Lattice constant a: calculated and measured

### 1T-FeI2
| source | value | notes |
|---|---|---|
| experiment | 4.04 Å | CdI2 type |
| experiment | 4.048 Å | CdI2 type |
| experiment | 4.03 Å | CdI2 type, 298 K |
| DFT-r2SCAN | 4.069 Å | calculated |
| DFT-PBEsol | 3.902 Å | calculated |
| DFT-PBE | 4.021 Å | calculated |

### K3Ag3As2 (R-3m)
| source | value | notes |
|---|---|---|
| experiment | 5.99 Å | diffraction |
| DFT-HSE06 | 6.065 Å | calculated |
| DFT-r2SCAN | 5.972 Å | calculated |

### CePd2In (P63/mmc)
| source | value | notes |
|---|---|---|
| experiment | 4.627 Å | diffraction |
| experiment | 4.627 Å | powder X-ray diffraction |
| DFT-PBEsol | 4.599 Å | calculated |

### VBr3 (R-3)
| source | value | notes |
|---|---|---|
| experiment | 6.4 Å | FeCl3 type, 298 K |
| experiment | 6.382 Å | rhombohedral BiI3 type, single crystal, 300 K, hexagonal setting, single-crystal neutron diffraction |
| rev-vdW-DF2 | 6.33 Å | calculated |

### K5Te3 (I4/m)
| source | value | notes |
|---|---|---|
| experiment | 13.861 Å | diffraction |
| experiment | 13.742 Å | diffraction |
| DFT-PBE | 13.84 Å | calculated |

### MnTa2O6 (P42/mnm)
| source | value | notes |
|---|---|---|
| experiment | 4.773 Å | trirutile |
| DFT-PBEsol | 4.757 Å | calculated |
| PBE+U | 4.835 Å | calculated |

### CeB6 (Pm-3m)
| source | value | notes |
|---|---|---|
| experiment | 4.13 Å | D2_1 (CaB6 type) |
| experiment | 4.141 Å | cubic hexaboride |
| DFT (LDA) | 4.057 Å | calculated |
| DFT-r2SCAN | 4.127 Å | calculated |
| PBE0 | 4.125 Å | calculated |

### Ni2MnGa (I4/mmm)
| source | value | notes |
|---|---|---|
| experiment | 3.852 Å | non-modulated tetragonal martensite |
| DFT-PBEsol | 3.731 Å | calculated |
| DFT-PBE | 3.804 Å | calculated |

### Ag2WO4 (Fd-3m)
| source | value | notes |
|---|---|---|
| experiment | 9.35 Å | powder |
| DFT-PBEsol | 9.268 Å | calculated |

### PrCo12B6 (R-3m)
| source | value | notes |
|---|---|---|
| experiment | 9.485 Å | SrNi12B6 type, 298 K |
| experiment | 9.502 Å | SrNi12B6 type, 298 K |
| experiment | 9.484 Å | SrNi12B6 type, 298 K |
| DFT-PBE | 9.43 Å | calculated |

### CaI2 (P-3m1)
| source | value | notes |
|---|---|---|
| experiment | 4.48 Å | diffraction |
| experiment | 4.49 Å | CdI2 type (C6) |
| experiment | 4.489 Å | - |
| DFT-PBE | 4.543 Å | calculated |
| DFT (LDA) | 4.35 Å | calculated |
| DFT-HSE06 | 4.535 Å | calculated |

### Cu2ZnSiTe4 (I-42m)
| source | value | notes |
|---|---|---|
| experiment | 5.98 Å | tetragonal |
| experiment | 5.961 Å | tetragonal |
| experiment | 5.972 Å | tetragonal |
| DFT (LDA) | 5.867 Å | calculated |

### Na3Ca3InP4 (P63mc)
| source | value | notes |
|---|---|---|
| experiment | 9.358 Å | 200 K, diffraction |
| DFT-r2SCAN | 9.355 Å | calculated |

### LaRu3B2 (P6/mmm)
| source | value | notes |
|---|---|---|
| experiment | 5.605 Å | diffraction |
| DFT-r2SCAN | 5.578 Å | calculated |
| DFT-PBEsol | 5.547 Å | calculated |
| DFT-PBE | 5.6 Å | calculated |

### C15 ZrCr2 (Fd-3m)
| source | value | notes |
|---|---|---|
| experiment | 7.207 Å | C15 |
| experiment | 7.204 Å | C15 |
| experiment | 7.215 Å | diffraction |
| DFT-PBE | 7.136 Å | calculated |
| DFT-PBEsol | 7.051 Å | calculated |
| DFT-r2SCAN | 7.093 Å | calculated |

### CsTlO2 (R-3m)
| source | value | notes |
|---|---|---|
| experiment | 3.39 Å | α-NaFeO2 type |
| DFT-r2SCAN | 3.551 Å | calculated |
| DFT-HSE06 | 3.534 Å | calculated |